Simulation summary

When Ca2NH (calcium nitride hydride) in P-3m1 is calculated with HISS+SOC, the theoretical smallest direct gap is 3.132 eV.

We ran HSE on OsRuFe2P8 in C2/m (+2% uniaxial strain along [001]) and found that its theoretical smallest direct gap is 1.527 eV, its energy relative to the unstrained cell is 7.879 meV/atom and its uniaxial stress, positive in tension is 9.277 GPa.

We ran LDA on 3R-tungsten disulfide in R3m (+1.2% uniaxial strain along [1-100]) and found that its theoretical smallest direct gap is 1.789 eV. In the lab, unstrained WS2 (3R, R3m) shows a smallest direct gap of 2.06 eV (77 K, A exciton transition energy, exciton binding not added).

When BeZn2CdSeTe3 in Pm (at 8 GPa) is calculated with HSE, the theoretical smallest direct gap is 2.021 eV.

When ZrSi4C5 in P3m1 is calculated with RS-DDH, the theoretical smallest direct gap is 1.560 eV.

We ran DD-r²SCANH on wurtzite beryllium oxide in P63mc (-1% uniaxial strain along [11-20]) and found that its theoretical smallest direct gap is 11.58 eV. Experimentally, unstrained BeO (P63mc) has a band gap of 10.5 eV.

We ran DD-r²SCANH on Ba2SnPbO6 in C2/m (-2% uniaxial strain along [100]) and found that its theoretical smallest direct gap is 2.115 eV.

We ran GW (G0W0 from HSE06) on CuAu-type copper gallium diselenide and found that its theoretical smallest direct gap is 0.955 eV. In the lab, CuGaSe2 (chalcopyrite, I-42d) shows a band gap of 1.67 eV (direct).

We ran DD-RSH-CAM on RbC2O2 in C2/m (on the lattice of CsC2O2) and found that its theoretical smallest direct gap is 6.361 eV.

When LiBiF6 (lithium hexafluorobismuthate) in P312 is calculated with GW (G0W0 from r²SCAN), the theoretical smallest direct gap is 6.768 eV.

We ran HSE on KYS2 in P-3m1 and found that its theoretical smallest direct gap is 4.083 eV.

We ran HSEsol on Mg2ZnTe3 in P63/mcm and found that its theoretical smallest direct gap is 1.481 eV.

When BaZrAsPO8 in Cm (-2.4% biaxial strain in the (001) plane) is calculated with DSH, the theoretical smallest direct gap is 8.333 eV.

We ran r²SCANh on Ba4BiSbO8 in Cmmm and found that its theoretical smallest direct gap is 3.228 eV.

We ran DD-RSH-CAM on Ba3As2O8 in R-3m and found that its theoretical smallest direct gap is 8.549 eV.

When InGaS2 in R3m is calculated with r²SCAN+D4, the theoretical smallest direct gap is 1.511 eV.

When K2TeBr4I2 in C2/m is calculated with SCAN, the theoretical smallest direct gap is 2.276 eV.

We ran HSE on zircon (ZrSiO4) and found that its theoretical smallest direct gap is 6.731 eV.

We ran DD-RSH-CAM+SOC on NaBiZr2O6 in Imm2 and found that its theoretical smallest direct gap is 4.712 eV.

When CuBiW2O8 in P1 (+1% biaxial strain in the (001) plane) is calculated with HSE, the theoretical smallest direct gap is 2.417 eV. Measurements on unstrained CuBiW2O8 (P1) find a smallest direct gap of 1.91 eV (powder, UV-visible absorption).

When BaMg2As2 in I4/mmm is calculated with r²SCAN, the theoretical smallest direct gap is 1.438 eV.

When Ag2InGaSe2Te2 in C2 is calculated with HSE, the theoretical smallest direct gap is 1.137 eV.

When ScAgSe2 in P-421m is calculated with RS-DDH, the theoretical smallest direct gap is 1.207 eV.

When InAl3Sb2P2 in P3m1 is calculated with MGGAC, the theoretical smallest direct gap is 1.250 eV.